With GGA-PBEsol, we obtain for Au$_2$GeBi$_2$ (110) (#2) (7.7 Å thick layer) a surface energy of 0.45 J/m². With r²SCAN, we obtain for SnIrHf (110) (#216) (8.9 Å thick layer) a mean distance to the nearest neighbour of 2.641 Å, a distance between the film's outermost nuclei of 6.909 Å and a shortest distance between two atoms of 2.575 Å. Calculations on Mo$_3$Nb (110) (#225) (4.5 Å thick layer) with GGA-PBEsol yield a density of states within about 0.2 eV of the Fermi level of 1.095 states/eV per atom. Calculations on the (010) surface of Ba2SbSnP (P21/m) (9.2 Å film) with HSE yield an electron affinity of 2.43 eV. Calculations on a Sb$_\text{Te}$ center (4-fold site) in Tl$_2$Te$_3$ (#12) (substituted fraction x = 1/18) with r²SCAN (remark: doubtful) yield a substitution energy of 0.02 eV. Calculations on Gd7RuI12 (R-3) with GGA-PBEsol yield a lattice constant a of 15.47 Å and a lattice constant c of 10.66 Å. Calculations on a neutral Hf$_\text{i}$ center in Hf$_3$C$_2$Sb (#194) (supercell of 36 atoms) with optB88-vdW yield a density of states within about 0.4 eV of the Fermi level of 0.358 states/eV per atom. Calculations on a neutral Bi$_\text{i}$ center in Bi$_8$Pd$_3$Pt (#148) (24 atoms per supercell, pure elements as reference) with GGA-PBEsol (remark: doubtful: the cells may differ in a second way, such as a distortion that only some of them made, so their differences needn't come from the stated change) yield a formation energy of 1.57 eV. With r²SCAN, we obtain for B31 NiSi (001) (11.0 Å thick layer) a mean distance to the nearest neighbour of 2.260 Å, a distance between the film's outermost nuclei of 9.702 Å and a shortest distance between two atoms of 2.232 Å. With SevenNet-0 (machine-learned potential), we obtain for a neutral V$_\text{Ag}$ center in AgZr$_2$Sc$_2$ (#139) (25 atoms per supercell, pure elements as reference) a formation energy of 1.34 eV. With DFT-LDA, we obtain for Au$_3$V (100) (#129) (6.2 Å thick layer) a density of states within about 0.2 eV of the Fermi level of 0.661 states/eV per atom. With GGA-PBEsol, we obtain for Pd$_5$TiZr$_2$ (#139) (remark: doubtful: the cell and its end members may not have kept one structure) an energy of mixing from Ti3Pd5 and Zr3Pd5 in the P4/mmm structure of 5.130 meV/atom. With r²SCAN+D3(BJ), we obtain for Al substituting for Nb in Nb2O5 (P-1) (1 in 8) a net spin moment of the cell of 2 μB and a largest spin moment on one atom of 1.105 μB. Calculations on MnKCl$_3$ (001) (#11) (8.0 Å thick layer) with r²SCAN (remark: not the ground state) yield a net magnetic moment of 1.00 μB per atom. With r²SCAN+D4+SOC, we obtain for AuYbSb (10-10) (#186) (16.1 Å thick layer) (remark: doubtful) a work function of 4.25 eV. With HSE, we obtain for Al$_2$GaBP$_4$ (11-20) (#156) (3.7 Å thick layer) an ionization potential of 5.73 eV. With HSE, we obtain for the (100) surface of Ra2GeO4 (I4/mmm) (10.1 Å film) a surface energy of 0.85 J/m². With HSE, we obtain for Cu$_2$SiS$_2$Se (010) (#44) (11.0 Å thick layer) a computed smallest direct gap of 1.480 eV. With GGA-PBEsol, we obtain for SnCs$_2$Br$_4$I$_2$ (100) (#139) (7.9 Å thick layer) a computed smallest direct gap of 1.228 eV. As measured, SnCs2Br4I2 (alloy, Fm-3m) has a band gap of 1.63 eV (film, from diffuse reflectance spectra). Calculations on a neutral V$_\text{S}$ center in Nb$_2$Na$_2$Se$_3$S (#156) (supercell of 32 atoms) with GGA-PBEsol yield a computed widest gap near the Fermi level of 0.346 eV and a computed gap between filled and empty levels of 0.346 eV. With optB88-vdW, we obtain for a neutral Au$_\text{Ga}$ center (site 1 of 3) in Ga$_3$AuNi$_4$ (#123) (32 atoms per supercell, pure elements as reference) (remark: doubtful: it includes the strain energy of another functional's geometry) a formation energy of 0.93 eV. Calculations on Ta substituting for Ti (next to 8 Ir and 4 Ti) in Ti5MnIr6 (P2/m) (1 in 10) with r²SCAN (remark: not the ground state) yield a density of states within about 0.4 eV of the Fermi level of 0.625 states/eV per atom, a spin polarisation near the Fermi level of -6.90 %, a net spin moment of the cell of 8.69 μB and a largest spin moment on one atom of 3.978 μB. Calculations on a slab model of the (010) surface of LaPTe (~8 Å thick, indexed on the ordered crystal's axes, outermost Te replaced by S) with HISS+SOC yield a computed band gap of 0.41 eV. Calculations on Hf3Te (P1) with HSE12s yield a density of states within about 0.4 eV of the Fermi level of 0.509 states/eV per atom.